First-principles data

crystal  symmetry  case  observed  functional  remark  result
cubic CoCr₂  Fd-3m, #227  -0.5% biaxial strain parallel to (111)  -  PET-MAD-S 1.6 (machine-learned potential)  -  min. optical phonon freq. at Γ (imag. as negative) 140.3 cm-1
orthorhombic CSi  Imm2, #44  at 16 gigapascals  CSi (R3m) at ambient pressure: volume 10.33 Å³/atom (diffraction)  GFN1-xTB (tight binding)  -  volume per atom 11.3 Å3/atom
tetragonal AgCdRbTe₂  I-4m2, #119  -  -  WC  -  heat of formation -0.57 eV/atom
trigonal ordered GaP₀.₇₅As₀.₂₅  P3m1, #156  -  -  DFT-LDA  -  calculated direct band gap 0.940 eV
orthorhombic BaInPtSn₂  Imm2, #44  +1.6% biaxial strain parallel to (001)  -  DFT (PBEsol)  -  DOS near E_F (about ±0.2 eV) 0.418 states/eV per atom; strain energy 3.776 meV/atom; ⟨σ_∥⟩ (tension positive) 1.391 GPa
trigonal AsClSe  P3m1, #156  +1.5% biaxial strain parallel to (0001)  -  vdW-DF-C09  -  volume per atom 23.5 Å3/atom
tetragonal CuNb₃Ru₄  I4/mmm, #139  -3.6% biaxial strain parallel to (001)  -  DFT-LDA  doubtful  DOS near E_F (about ±0.2 eV) 0.412 states/eV per atom
CaMg2Sb2  P-3m1  -  -  PET-OMAD-S (machine-learned potential)  -  bulk elastic modulus 40 GPa
tetragonal InY₃Zn₂  P4/mmm, #123  -  -  hybrid DFT (HSE06)  -  calculated E_gap 0.00 eV
trigonal GaGeO₃  P-31m, #162  -  -  hybrid DFT (HSE06)  -  calculated E_gap 3.95 eV
orthorhombic Ti₅W₃  Cmmm, #65  -  -  PET-MAD-S 1.6 (machine-learned potential)  -  heat of formation 0.04 eV/atom
gamma-P3N5  Imm2  at 4 GPa  -  PET-OMat-S (machine-learned potential)  -  mean κ_lat (T = 300 K) 80.12 W/(m K); orientation-averaged phonon thermal conductivity at 300 K for isotopically pure material 80.29 W/(m K)
theta-MnN  I4/mmm  +3% uniaxial strain along [110]  -  MACE-MPA-0 (machine-learned potential)  -  highest zone-center phonon frequency of the computed cell 337.0 cm-1; strain energy 3.315 meV/atom; axial stress under uniaxial loading (tensile positive) 3.757 GPa
hexagonal Ni₃Sn  P6₃/mmc, #194  -  band gap 0 eV (metallic, no gap)  HSE12  -  calculated E_gap 0.00 eV
PbNb2O6  C2/m  -  -  MACE-MPA-0 (machine-learned potential)  without LO-TO splitting  highest phonon wavenumber at q = 0 (without LO–TO splitting) 795 cm-1
orthorhombic FeO₃Ti  Amm2, #38  -  FeO3Ti (ilmenite, R-3): ordered moment 4 μB (for Fe)  AM05  -  DOS near E_F (about ±0.2 eV) 0.416 states/eV per atom; spin polarization ratio near the Fermi energy -99.74 %; maximum local spin moment 3.523 Bohr magnetons
tetragonal CuGe₂HfPd  I-4m2, #119  -  -  DFT (r2SCAN)  -  volume per atom 15.9 Å3/atom
rhombohedral CaO₆WZn₂  R3, #146  -  -  DFT (r2SCAN)  -  directionally averaged hole effective mass (harmonic mean) 1.944 m0
rhombohedral PbS₆SeZn₆  R3m, #160  at the lattice parameters of Zn₆HgS₆Se  -  DFT (r2SCAN)  without LO-TO splitting  highest phonon wavenumber at q = 0 (without LO–TO splitting) 373 cm-1
orthorhombic ordered MoAs₀.₅P₀.₅  Pmn2₁, #31  -  -  DFT-LDA  doubtful: it includes the strain energy of another functional's geometry  heat of formation -0.45 eV/atom
tetragonal Hf₃SnZn₂  P4/mmm, #123  -  -  DFT (r2SCAN)  -  electrical resistivity at 300 K 42.2 micro-ohm cm
tetragonal Au₂MgSc  P4/mmm, #123  -  -  MS-B86bl  -  volume per atom 18.6 Å3/atom
Ba2ScTaO6  P4/mmm  -  Ba2ScTaO6 (Fm-3m): band gap 4.66 eV (powder, diffuse reflectance)  hybrid DFT (HSE06)  -  calculated E_gap 4.47 eV
zinc-blende CuI  -  -  band gap 3.1 eV (γ, direct)  GW (G0W0@PBE)  -  calculated direct band gap 2.151 eV